As measured, Zn (P63/mmc) at ambient pressure has a volume of 15.21 Å³/atom (diffraction). With PBEsol, we obtain for hcp zinc (5 GPa) an average volume per atom of 13.5 Å^3/atom.

Experimentally, BaZn2P2 (I4/mmm) has a volume of 21.37 Å³/atom (diffraction). Calculations on ThCr2Si2-type BaZn2P2 with PBEsol yield an average volume per atom of 20.4 Å^3/atom.

In the lab, CaO (Fm-3m) shows a volume of 13.94 Å³/atom (298 K, diffraction). With PBE, we obtain for rocksalt quicklime [Fm-3m] an average volume per atom of 14.2 Å^3/atom.

Experiment gives BaTe (Fm-3m) a volume of 42.62 Å³/atom (diffraction). With LDA, we obtain for rock-salt BaTe [Fm-3m] an average volume per atom of 40.6 Å^3/atom.

Calculations on Si2CSn [Fmm2] (ε_[001] = +2%, uniaxial) with PET-OMat-S (machine-learned potential) yield an average volume per atom of 19.2 Å^3/atom.

In experiments on SrGaSnH (P3m1), the volume is 22.59 Å³/atom (diffraction). With LDA, we obtain for SrGaSnH [P3m1] an average volume per atom of 20.6 Å^3/atom.

When ScP (Fm-3m) is measured, the volume is 18.74 Å³/atom (diffraction). Calculations on B1 scandium phosphide with rev-vdW-DF2 yield an average volume per atom of 18.6 Å^3/atom.

With PBEsol, we obtain for In3GaAs4 [P-4m2] an average volume per atom of 26.8 Å^3/atom.

Calculations on SnSiO4 [I-4] (ε_[001] = -1.2%, uniaxial) with PET-OMat-S (machine-learned potential) yield an average volume per atom of 18.4 Å^3/atom.

When CsCl (Pm-3m) is measured, the volume is 35.04 Å³/atom (diffraction). Calculations on cesium chloride (CsCl) [R-3m] with PBEsol yield an average volume per atom of 33.7 Å^3/atom.

With r2SCAN, we obtain for TiPt2Al [P4mm] an average volume per atom of 15.7 Å^3/atom.

Calculations on TiGa [Pm-3m] with MACE-MPA-0 (machine-learned potential) yield an average volume per atom of 16.2 Å^3/atom.

Calculations on NaNGeO [R3m] with PBE yield an average volume per atom of 18.8 Å^3/atom.

Calculations on rhodium aluminide (RhAl) [P63/mmc] with r2SCAN yield an average volume per atom of 13.9 Å^3/atom.

Calculations on GaAlN2 [P4/mmm] with optB88-vdW yield an average volume per atom of 9.2 Å^3/atom.

Calculations on Ni2C [I4/mcm] with AM05 yield an average volume per atom of 8.4 Å^3/atom.